Computed values

formula & space group & case & method & result & experiment \\
\hline
EuPtAl$_{2}$ & R-3m, no. 166 & - & HSE06 & calculated bandgap 0.00 eV & - \\
Ti$_{2}$Co$_{3}$Ni$_{2}$Al$_{3}$ & P4mm, no. 99 & under an applied pressure of 8 GPa & PET-OMat-S (machine-learned potential) & cell volume per atom 11.9 Å^3/atom & - \\
Ge3SSe3Te2 & P3m1 & - & r2SCAN+D3(BJ) & D(E) averaged from about 0.2 eV below to about 0.2 eV above E$_{F}$ 0.425 states/eV per atom & - \\
Zn2CdTe3 & Cmc21 & - & SevenNet-0+D3(BJ) (machine-learned potential) & Voigt–Reuss–Hill shear modulus 12.05 GPa; Hill-averaged Young's modulus 33.19 GPa; Poisson's ratio (Voigt–Reuss–Hill average) 0.377; longitudinal wave speed c$_{L}$ in a polycrystal 3.263 km s⁻¹; shear sound speed (polycrystalline) 1.449 km s⁻¹; Debye temperature (elastic) 156.4 K & - \\
Ta$_{3}$WO$_{8}$ & I4/mmm, no. 139 & - & r²SCAN & cell volume per atom 10.1 Å^3/atom & - \\
SrCa$_{2}$Pd$_{9}$ & R-3m, no. 166 & - & MACE-MPA-0 (machine-learned potential) & Voigt–Reuss–Hill shear modulus 37.39 GPa; Hill-averaged Young's modulus 98.59 GPa; elastic stiffness c11 141.8 GPa; elastic stiffness c12 68.35 GPa; elastic stiffness c13 59.15 GPa; elastic stiffness c33 158.6 GPa & - \\
CrV$_{3}$P$_{4}$ & Pm, no. 6 & +1% biaxial strain parallel to (001) & r²SCAN & cell volume per atom 13.2 Å^3/atom & - \\
Cd$_{6}$Au & R-3, no. 148 & - & SevenNet-l3i5 (machine-learned potential) & Voigt–Reuss–Hill shear modulus 7.51 GPa; Hill-averaged Young's modulus 21.41 GPa; elastic stiffness c11 85.31 GPa; elastic stiffness c12 61.40 GPa; elastic stiffness c13 41.17 GPa; elastic stiffness c33 40.76 GPa & - \\
InAlB$_{2}$N$_{4}$ & I-42m, no. 121 & - & HSE06 & average electron effective mass 0.37 mₑ & - \\
Mg2Sc2Co & I4/mmm & - & BEEF-vdW & cell volume per atom 20.1 Å^3/atom & - \\
Ta$_{4}$Mo$_{3}$ & C2/m, no. 12 & - & MACE-MPA-0 (machine-learned potential) & formation energy -0.17 eV/atom & - \\
silver disilicate & P2/c, no. 13 & - & PBEsol & cell volume per atom 13.1 Å^3/atom & volume = 13.57 Å³/atom (diffraction) \\
SrPdFeAs$_{2}$ & F222, no. 22 & +2.4% uniaxial deformation along [001] & PBEsol & a-axis lattice constant 5.816 angstrom; unit cell dimension b 5.827 angstrom; unit-cell edge length c 11.45 angstrom; ρ 6.841 g/cc; average distance from each atom to its closest neighbor 2.614 angstrom; shortest bond length from Sr to its first coordination sphere 3.292 angstrom & - \\
La$_{3}$Hg$_{2}$Sn$_{4}$ & C2/m, no. 12 & - & r²SCAN & cell volume per atom 29.6 Å^3/atom & - \\
Ag7Au2 & I4/mmm & - & EAM (force field) & incompressibility 110 GPa & - \\
NiSi$_{2}$P$_{3}$ & Cm, no. 8 & chemically ordered, Cm & r²SCAN & cell volume per atom 17.1 Å^3/atom & - \\